Computed values

At the r2SCAN+rVV10 level, AgScCr2O8·2H2O in P-1 shows an energy of formation of -1.74 eV per atom.
According to DFT-r2SCAN, MgSi2O5 in P2/c, No. 13 has an electronic permittivity of 2.22, a lowest optical vibration at Γ of 7 cm⁻¹ and a highest vibration at Γ, with the longitudinal shift of 1280 cm⁻¹.
According to a calculation of effective masses (r2SCAN on HSE06's structure, without spin-orbit coupling), GaAsO4 in I-4 has a hole mass in the lightest direction of 8.85 mₑ, a hole mass in the heaviest direction of 10.02 mₑ, a holes' distance to the next band at their edge of 0.24 eV, an electrons' least distance to the next band, among the states near their edge of 4.45 eV and a holes' least distance to the next band, among the states near their edge of 0.00 eV.
According to a calculation of effective masses (r2SCAN on HSE06's structure, without spin-orbit coupling), Ge2PoO6 in P-31m, No. 162 has a mean hole mass in r2SCAN of 0.61 mₑ, a density-of-states mass of the electrons of 2.23 mₑ, an electron mass in the lightest direction of 0.61 mₑ, an electron mass in the heaviest direction of 1.09 mₑ, an electrons' distance to the next band at their edge of 0.60 eV and a density-of-states mass of the holes of 0.95 mₑ.
At the DFT-r2SCAN level, KCd2As2 in I4/mmm shows a spin polarisation of the current, negative for the minority spin of 0.0 %, a lowest plasma frequency of any direction of 2.35 eV, a highest plasma frequency of any direction of 4.01 eV, a resistivity times mean free path of 25.7 10⁻¹⁶ Ω m², a resistivity times mean free path, along the best axis of 15.2 10⁻¹⁶ Ω m² and a resistivity times mean free path, along the worst axis of 39.1 10⁻¹⁶ Ω m².
According to DFT-r2SCAN, Li2Pd in P-3m1, No. 164 (NM calculation) has a density of 4.79 g/cm³, a cohesive energy of 2.77 eV/atom and a states at Fermi level of 0.229 per eV per atom.
According to rev-vdW-DF2, Sc2O2S in P6_3/mmc, No. 194 has an energy of formation of -3.23 eV per atom. Experiment gives it a formation enthalpy of -1828 kJ/mol, or -3.789 eV/atom (hexagonal, 298 K).
At the r2SCAN+rVV10 level, Ba2PtTe in Fm-3m, No. 225 shows a lowest optical vibration of 28 cm⁻¹ and a highest vibration at Γ, with the longitudinal shift of 138 cm⁻¹.
According to DFT-r2SCAN, LiYbGa4 in P-6m2, No. 187 has a density of 6.93 g/cm³, a cohesive energy of 3.02 eV/atom and a states at Fermi level of 0.615 per eV per atom.
According to a learned potential, harmonic, on a structure that the potential relaxed and DFT didn't, CaAg2As2 in I4/mmm (element: Ca) has a lowest optical phonon at Γ (negative if imaginary) by a learned potential of 36 cm⁻¹, a highest phonon at Γ without the LO shift by a learned potential of 222 cm⁻¹, a lowest phonon among the waves that double the cell (negative if imaginary) by a learned potential of -7 cm⁻¹, a most imaginary phonon (negative, or 0 if there is none) by a learned potential of -25 cm⁻¹ and a top of the phonon spectrum by a learned potential of 222 cm⁻¹.
According to DFT-r2SCAN, K2GaSbSe4 in C2 has a net moment of 0.00 μB per atom.
At the DFT-r2SCAN level, SrCu4P2 in R-3m, No. 166 shows a bulk modulus of 97 GPa.
At the isotropic Eliashberg theory in r2SCAN level, NbSiAs in P4/nmm, No. 129 shows a superconducting temperature by isotropic Eliashberg theory in r2SCAN of 0.0 K. As measured, it has a superconducting temperature of 8.2 K.
According to r2SCAN+rVV10 with independent particles and HSE06's gap, at long wavelengths, LaZnSbO in P4/nmm, No. 129 has a long-wave birefringence by independent particles of 0.169 and a long-wave refractive index by independent particles of 3.20.
According to r2SCAN+rVV10, KBe2(BO3)F2 in R-3c, No. 167 has a lowest optical vibration at Γ of 61 cm⁻¹ and a highest vibration at Γ, with the longitudinal shift of 1414 cm⁻¹.
At the r2SCAN+rVV10 level, Y2BiPo in R-3m, No. 166 shows a theoretical band gap of 0.00 eV.
According to r2SCAN+rVV10, BiAlBr6 in P-1 has a net moment of 0.00 μB per atom.
At the r2SCAN+rVV10 level, AuSbAs in P2_13, No. 198 shows an energy of formation of -0.02 eV per atom.
At the r2SCAN+rVV10 level, TlICl in I4/mmm, No. 139 shows a static permittivity of 14.9.
At the r2SCAN+rVV10 level, AgSbS2 in P2_1/m, No. 11 shows a volume of 22.0 Å³ per atom. As measured, AgSbS2 (C2/c) has a volume of 23.17 Å³/atom (diffraction).
At the DFT-r2SCAN level, AlB2-type LuB2 in P6/mmm, No. 191 shows a width of the hyperbolic range of photon energy of 0.00 eV, a least plasma energy over polarisations of 5.68 eV and a plasmonic quality −ε1/ε2 at 633 nm of 0.00.
According to r2SCAN+D4, GeS2 in P4_2/nmc, No. 137 has a density of 3.39 g/cm³ and an energy above competing phases of 29 meV/atom. In experiments on GeS2 (phase not stated), the density is 2.94 g/cm³ (287 K).
At the DFT-r2SCAN level, IrZn in P-6m2, No. 187 shows a phonon-limited resistivity at 300 K along the best direction in r2SCAN of 4.52 μΩ cm, a ratio of the highest to the lowest resistivity by direction in r2SCAN of 3.53, a phonon-limited resistivity at 77 K by Ziman's formula in r2SCAN of 1.62 μΩ cm, a rise of the phonon-limited resistivity with temperature at 300 K in r2SCAN of 0.35 % per K, a Drude lifetime of the electrons at 300 K of 10.9 fs and a plasma energy in r2SCAN of 7.20 eV.
At the r2SCAN+rVV10 level, CaSb2 in P2_1/m, No. 11 shows a share of sunlight that a flat surface absorbs of 46 %, a plasmonic quality −ε1/ε2 at 1064 nm of 0.00, a reflectance at 1064 nm of 54 %, a transmittance of daylight through a film 10 nm thick of 20 % and a contrast of the reflectance between polarisations at 1064 nm of 11 points.